| compound | space group | case | method | remark | result | expt. |
|---|---|---|---|---|---|---|
| ScMnPt2 | P4/mmm | -2.4% biaxial strain in the (001) plane | PBEsol+SOC | - | net spin moment 0.95 μB/atom | - |
| Pt4NiCu5 | P4/mmm | +2% biaxial strain in the (001) plane, other dimensions held | r2SCAN meta-GGA | doubtful | density of states within about 0.2 eV of the Fermi energy 0.920 states/eV per atom; spin polarisation in the vicinity of the Fermi level -31.93 %; maximum local spin moment 0.537 Bohr magnetons | - |
| triclinic C10H15N3O8 | P1, no. 1 | - | HSE06+D3 | doubtful | CBM effective mass 5.75 m₀ | - |
| cubic Pd3Ir | Pm-3m, no. 221 | - | DFT-LDA | doubtful | density of states within about 0.2 eV of the Fermi energy 1.333 states/eV per atom; ⟨vF⟩ 3.338 10⁵ m/s | - |
| tetragonal Cu4MnY2As3 | P-4m2, no. 115 | - | SevenNet-l3i5 (machine-learned potential) | - | formation energy -0.50 eV atom⁻¹ | - |
| Cs2NaYbCl6 | Fm-3m | +1.2% biaxial strain in the (001) plane | DFT (PBEsol) | 4f levels left out | calculated band gap Eg 5.34 eV | Cs2NaYbCl6 (Fm-3m): optical gap = 4.12 eV (nanostructure, UV-vis absorption) |
| rhombohedral VSrF6 | R-3m, no. 166 | in the BaVF6 lattice | DFT (PBEsol) | - | calculated band gap Eg 0.00 eV | - |
| orthorhombic Li2RbBrCl2 | Immm, no. 71 | +1.6% strain along [010], no Poisson relaxation | r2SCAN meta-GGA | - | CBM effective mass 0.41 m₀ | - |
| trigonal Rh2SrBaO6 | P3m1, no. 156 | - | MS2 | - | density of states within about 0.2 eV of the Fermi energy 0.544 states/eV per atom | - |
| trigonal InAu2PdCo | P3m1, no. 156 | +2% axial strain in the [0001] direction | vdW-DF-C09 | - | calculated band gap Eg 0.00 eV | - |
| tetragonal Hg3AuCa | I4mm, no. 107 | - | r2SCAN meta-GGA | - | density of states within about 0.2 eV of the Fermi energy 0.421 states/eV per atom; C11 45.80 GPa; C12 53.58 GPa; C13 43.23 GPa; C33 77.72 GPa; C44 9.48 GPa | - |
| monoclinic Pb3Ag7 | C2/m, no. 12 | P = 7.5 GPa | SevenNet-l3i5 (machine-learned potential) | - | average volume per atom 19.6 Å^3/atom | - |
| trigonal Al4NPAs2 | P3m1, no. 156 | P = 2 GPa | r2SCAN meta-GGA | - | average volume per atom 18.5 Å^3/atom | - |
| SrPt2AlGe | P4/nmm | - | HSE12s+SOC | - | calculated band gap Eg 0.00 eV | - |
| cubic CuCoNiW | F-43m, no. 216 | in the WRhCoCu lattice | DFT (PBEsol) | doubtful | net spin moment 0.32 μB/atom | - |
| cubic Al2RuTi | F-43m, no. 216 | - | DFT (PBEsol) | - | calculated min. direct gap 0.482 eV | - |
| antiperovskite Li3SeH | - | +1% equibiaxial strain in (111), other strain components zero | PET-OMat-S+D3(BJ) (machine-learned potential) | - | strain energy Es 0.821 meV/atom; half-trace of the in-plane stress tensor (compression negative) 1.146 GPa | - |
| stannite copper zinc germanium selenide | - | - | SOGGA | - | average volume per atom 21.2 Å^3/atom | volume = 21.73 Å³/atom (diffraction) |
| hexagonal titanium diselenide | P63mc, no. 186 | +1.6% (0001) biaxial strain | r2SCAN+rVV10 | - | density of states within about 0.2 eV of the Fermi energy 0.252 states/eV per atom | - |
| rhombohedral Al3InAsSb3 | R3m, no. 160 | - | r2SCAN meta-GGA | - | formation energy -0.31 eV atom⁻¹ | - |
| rhombohedral GaIn2Sc2N5 | R3m, no. 160 | - | DFT (PBEsol) | - | average volume per atom 11.4 Å^3/atom | - |
| orthorhombic Zn6RuIrLa8 | Cmmm, no. 65 | P = 3 GPa | PET-OMAD-S (machine-learned potential) | doubtful: it relaxed to a cell whose proportions differ from the given one's by over 8% | average volume per atom 23.1 Å^3/atom | - |
| cubic silver selenide | Pn-3m, no. 224 | - | PET-OMAD-S (machine-learned potential) | - | average volume per atom 29.2 Å^3/atom | Ag2Se (P212121): volume = 19.86 Å³/atom (290 K, diffraction) |
| cubic AlCu4 | P213, no. 198 | +3% (001) biaxial strain | vdW-DF3-opt2 | doubtful | strain energy Es 8.265 meV/atom | - |